Computed values

r²SCAN+rVV10 predicts that a neutral Ag vacancy in Ag8BiTe6 [R-3] has a change in net spin moment caused by a single vacancy of 0.00 Bohr magnetons.
DFT-r2SCAN predicts that cubic CaAu₅ [F4̄3m] has an average volume per atom of 19.7 A^3/atom.
r²SCAN+rVV10 gives orthorhombic Sr₂SiSe₄ [Ama2] an average volume per atom of 28.3 A^3/atom.
DFT-r2SCAN predicts that orthorhombic Ti₂GaSi₃(113) surface [Amm2] has a surface energy per unit area of 1.70 J m⁻².
As measured, LaTaON2 (phase not stated) has an optical gap of 2.0 eV (powder, diffuse reflectance onset). DFT-HSE06 gives LaTaON2 [Fmmm] a calculated band-gap energy of 1.64 eV.
DFT-r2SCAN predicts that tetragonal Mn₄Si₇(112) surface [P4̄c2] has a ΔE_H* (r2SCAN) of -0.32 eV, a ΔE_S* (r2SCAN) of -1.87 eV and an E_ads(H) − E_ads(S) (r2SCAN) of 1.54 eV.
r²SCAN+rVV10 gives K2ZrO3 [Pnma] a formation energy from the elements of -2.74 eV atom⁻¹.
r²SCAN+rVV10 gives tetragonal RbCuTe₂(113) surface [P4/nmm] a vacuum work function of 3.71 eV.
DFT-r2SCAN predicts that tetragonal Cu₂As(100) surface [P4/nmm] has a surface energy per unit area of 0.79 J m⁻².
DFT-r2SCAN gives monoclinic TiTa₃Nb₃ [P2₁/m] an average volume per atom of 17.9 A^3/atom.
In experiments on GdTe3 (Cmcm), the formation enthalpy is -385.9 kJ/mol (298 K, EMF of concentration cells against a GdTe electrode). optB86b-vdW predicts that GdTe3 [Cmcm] has a formation energy from the elements of -0.99 eV atom⁻¹.
DFT-r2SCAN predicts that orthorhombic TlGa₁₅Mo₈O₄₈(111) surface [Fmm2] has a surface energy per unit area of 0.58 J m⁻².
DFT-r2SCAN predicts that the neutral point defect V_Se in monoclinic Ga₂Se₃ (at the Se-rich extreme) has a defect formation enthalpy ΔH_f of 1.69 eV.
DFT-HSE06 gives monoclinic AgInMo₂O₈ [C2] a formation energy of the most stable exchange antisite pair of -0.96 eV.
r²SCAN+rVV10 gives Ta2NiS6 [C2/m] a ρ_calc of 5.94 g/cm³, an E_compound − E_competing phases of -6 meV atom⁻¹, an atomisation energy per atom of 5.43 eV atom⁻¹ and an electronic DOS g(E_F) of 0.13 per eV per atom.
r²SCAN+rVV10 gives monoclinic CdInGeAs₃ [Cm] a formation energy from the elements of -0.18 eV atom⁻¹.
DFT-r2SCAN gives the neutral point defect V_Al in rhombohedral Al₃O₃N [R3̄m] a change in net spin moment caused by a single vacancy of 2.68 Bohr magnetons.
DFT-r2SCAN gives Hf5N4 [R-3m] a net spin moment of 0.00 μB/atom.
HSE06+D3 predicts that rhombohedral ZnInPS [R3m] has a formation energy from the elements of -0.56 eV atom⁻¹.
DFT-r2SCAN predicts that monoclinic VFe₃Si₂(112̄) surface [C2/m] has a surface energy per unit area of 2.25 J m⁻².
r²SCAN+rVV10 predicts that the neutral point defect V_Se in trigonal AlSiSe₃ [P3̄1m] has a change in net spin moment caused by a single vacancy of 0.00 Bohr magnetons.
DFT-HSE06 gives tetragonal AcAgOSe [P4/nmm] a calculated band-gap energy of 1.93 eV.
DFT-HSE06 predicts that tetragonal AgCuHgGeTe₄ [I4̄] has a calculated E_g^dir of 0.23 eV and a calculated SOC-corrected band gap of 0.00 eV.
an optimally tuned hybrid (PBE-based) gives chalcopyrite ZnGeP2 [I-42d] a tuned short-range Fock exchange fraction α of 21.5 % and a second central moment of the Wannier function used in the tuning procedure of 3.05 Å².